{"compound": "La3YSc4Pt8", "space_group": "I4/mmm", "method": "DFT (PBEsol)", "remark": "doubtful", "mixing enthalpy with respect to P4/mmm YScPt₂ and P4/mmm LaScPt₂ [meV/atom]": 6.389}
{"compound": "Ca₆HfSe₅S₃", "space_group": "Fmm2, orthorhombic", "method": "r2SCAN meta-GGA", "formation energy [eV atom⁻¹]": -2.22}
{"compound": "RbUAuTe3", "space_group": "Cmcm", "system": "(110) surface, 12.5 Å film", "method": "DFT (PBEsol)", "magnetic moment per atom [μB per atom]": 0.33}
{"compound": "aluminum (Al)", "space_group": "I4/mmm, tetragonal", "system": "substitutional gold (Au_Al), substituted fraction x = 1/36", "method": "DFT (PBEsol)", "substitution energy E_sub [eV]": -0.62}
{"compound": "Be2Mg4TeSe2S3", "space_group": "Cm", "method": "HSE06 hybrid DFT", "cell volume per atom [Å³/atom]": 22.4}
{"compound": "FrAsH (010)", "space_group": "C2/m, monoclinic", "system": "8.6 Å thick layer", "method": "HSE06 hybrid DFT", "valence band maximum below the vacuum level [eV]": 2.74}
{"compound": "MnPbTeO₆", "space_group": "P312, trigonal", "method": "optB86b-vdW+U", "remark": "not the ground state", "largest atomic spin magnetic moment [Bohr magnetons]": 3.095}
{"compound": "Ba₂NiB₂O₆ (010)", "space_group": "C2/m, monoclinic", "system": "7.9 Å thick layer", "method": "rMS-RPBEl", "valence band maximum below the vacuum level [eV]": 4.70}
{"compound": "calcium fluoride (CaF₂)", "space_group": "P6̄2m, hexagonal", "system": "neutral calcium vacancy (V_Ca) (site 1 of 2), 27-atom supercell, F-rich conditions", "method": "SevenNet-0 (machine-learned potential)", "defect formation enthalpy ΔHf [eV]": 1.80}
{"compound": "NiAu4Zn3", "space_group": "P4/mmm", "system": "neutral Au vacancy (next to 6 Au and 8 Zn), 32-atom cell, from the pure elements", "method": "PET-OMAD-S (machine-learned potential)", "defect formation enthalpy ΔHf [eV]": 0.70}
{"compound": "tetragonal VIr", "method": "DFT (PBEsol)", "cell volume per atom [Å³/atom]": 13.5, "observed": "volume 13.79 Å³/atom (diffraction)"}
{"compound": "V₃W₂Mo₃ (010)", "space_group": "Immm, orthorhombic", "system": "10.9 Å thick layer", "method": "r²SCAN+SOC", "work function Φ [eV]": 4.75}
{"compound": "Mn₂CuGe", "space_group": "P4/mmm, tetragonal", "system": "neutral interstitial hydrogen atom (Hᵢ), 32-atom cell, μi = μi(pure element)", "method": "r²SCAN+rVV10", "defect formation enthalpy ΔHf [eV]": -0.16}
{"compound": "ZrNbV4Ir2", "space_group": "Pm", "method": "r2SCAN meta-GGA", "calculated electronic band gap [eV]": 0.00}
{"compound": "BaAuGa₂ (001)", "space_group": "Cmcm, orthorhombic", "system": "14.4 Å thick layer", "method": "r2SCAN meta-GGA", "work function Φ [eV]": 3.12}
{"compound": "Pt₅Ni₄Cu (110)", "space_group": "P4/mmm, tetragonal", "system": "7.6 Å thick layer", "method": "DFT-LDA", "average DOS within approximately ±0.2 eV of the Fermi level [states/eV per atom]": 1.688, "electron spin polarization in an energy window around EF [%]": -42.73, "largest atomic spin magnetic moment [Bohr magnetons]": 0.653}
{"compound": "Ba2AuSb", "space_group": "P4/mmm", "system": "neutral Sb interstitial, 32-atom cell", "method": "DFT (PBEsol)", "maximum host-atom displacement Δr_max [Å]": 0.718}
{"compound": "Yb₃Cu₄Si₄", "space_group": "C2/m, monoclinic", "system": "aluminum atom occupying a silicon lattice site (Al_Si) (6-fold site), substituted fraction x = 1/12", "method": "N12", "substitution energy E_sub [eV]": 0.71}
{"compound": "tin sesquisulfide (Sn₂S₃)", "system": "phosphorus atom occupying a sulfur lattice site (P_S) (2-fold site) in a sheet, substituted fraction x = 1/18", "method": "MS0", "remark": "doubtful: it includes the strain energy of another functional's geometry", "substitution energy E_sub [eV]": 1.78}
{"compound": "Y₄N₃ (100)", "space_group": "I4/mmm, tetragonal", "system": "12.2 Å thick layer", "method": "HSEsol", "remark": "doubtful: it includes the strain energy of another functional's geometry", "surface energy [J/m2]": 1.09}
{"compound": "NiCuGa₄", "space_group": "Fmmm, orthorhombic", "system": "gold atom occupying a nickel lattice site (Au_Ni), substituted fraction x = 1/4", "method": "GAM", "substitution energy E_sub [eV]": 1.48}
{"compound": "O1-nickel dioxide", "space_group": "P3̄m1, trigonal", "system": "iridium atom occupying a nickel lattice site (Ir_Ni), substituted fraction x = 1/9", "method": "r²SCAN+D3(BJ)", "lattice parameter along the a axis [Å]": 2.824, "c-axis length [Å]": 4.319, "average bond length at the dopant site (6 nearest neighbors) [Å]": 1.975, "volume change per atom [%]": 2.310}
{"compound": "diphosphorus trisulfide (P₂S₃)", "space_group": "Pmn2₁, orthorhombic", "system": "sheet, 1L", "method": "HSE06+D3", "calculated direct gap Eg,dir [eV]": 3.723}
{"compound": "CsRbMnI₆", "space_group": "F4̄3m, cubic", "method": "r2SCAN meta-GGA", "magnetic moment per atom [μB per atom]": 0.33}